PBEsol predicts that TiTa8AlC6 (space group P-6m2) has a DOS within ~0.4 eV of E_F of 0.452 states/eV per atom, a spin polarisation near the Fermi level of 2.91 % and a maximum spin magnetic moment on a single atom of 0.241 μ_B.

GFN1-xTB (tight binding) predicts that a sheet of WMoS2Se2 (+2.25% biaxial strain in its plane) (remark: without LO-TO splitting) has a highest-frequency Γ mode without LO–TO splitting of 385 cm^-1.

PBEsol predicts that Ti2CO (space group R-3m) has a DOS within ~0.2 eV of E_F of 0.414 states/eV per atom.

SevenNet-0+D3(BJ) (machine-learned potential) gives Cs2AgInI6 (space group Fm-3m) a mean atomic volume of 41.1 Å³ per atom.

PBE predicts that wurtzite CdSe (space group P63mc) has a softest optical mode frequency at q = 0 (negative if unstable) of 35.07 cm^-1.

PBEsol predicts that SnSiO4 (space group C2/m) (biaxially strained by +2% in the (100) plane) has a longest Sn bond length in the first coordination shell of 1.942 Å and an ε_zz (z normal to the (100) plane) of -1.282 %.

PBE gives PbAsO3 (space group Fm-3m) (at 4 GPa) a computed smallest direct gap of 1.217 eV.

LDA predicts that NaCl-type InSb (biaxially strained by +1% in the (001) plane) (remark: without LO-TO splitting) has a highest-frequency Γ mode without LO–TO splitting of 118 cm^-1. In experiments on unstrained InSb (zinc blende, F-43m), the highest zone-centre phonon is 180 cm⁻¹ (Raman spectroscopy).

PBEsol predicts that In3Al (space group I4/mmm) has an E_form of 0.10 eV atom⁻¹.

PBEsol gives In2Al3N5 (space group R3m) a ρ_calc of 5.099 g/cm3, a mean NN distance of 1.932 Å, a length of lattice vector a of 3.258 Å, a lattice constant c of 40.46 Å and an average In-site bond length (4 nearest neighbors) of 2.108 Å.

AM05 predicts that ZrTiGe2 (space group Amm2) (ε = +1.5% along [100], all other strain components zero) has a computed band gap of 0.00 eV.

SevenNet-l3i5 (machine-learned potential) predicts that HfZr2MoN4 (space group Pmm2) has a modulus of rigidity (Hill average) of 86.67 GPa, a Young's modulus (Voigt–Reuss–Hill average) of 234.6 GPa, a Voigt-Reuss-Hill Poisson ratio ν_VRH of 0.353, a longitudinal wave velocity of the polycrystalline aggregate of 6.478 km/s, a S-wave velocity of the polycrystalline material of 3.086 km/s and a Θ_D (elastic) of 455.2 K.

PBE gives pyrite-type PdSe2 (at 3 GPa) a mean atomic volume of 19.9 Å³ per atom. Experiment gives PdSe2 (Pbca) at ambient pressure a volume of 21.20 Å³/atom (diffraction).

PBEsol predicts that InB2AlP4 (space group Amm2) (uniaxial [001] strain of +1%) has a computed smallest direct gap of 0.324 eV.

rVV10 predicts that Ga4SeTe5 (space group Cm) (remark: doubtful) has a DOS within ~0.2 eV of E_F of 0.316 states/eV per atom.

PBEsol gives Ni3In2 (space group R-3m) a DOS within ~0.2 eV of E_F of 0.512 states/eV per atom.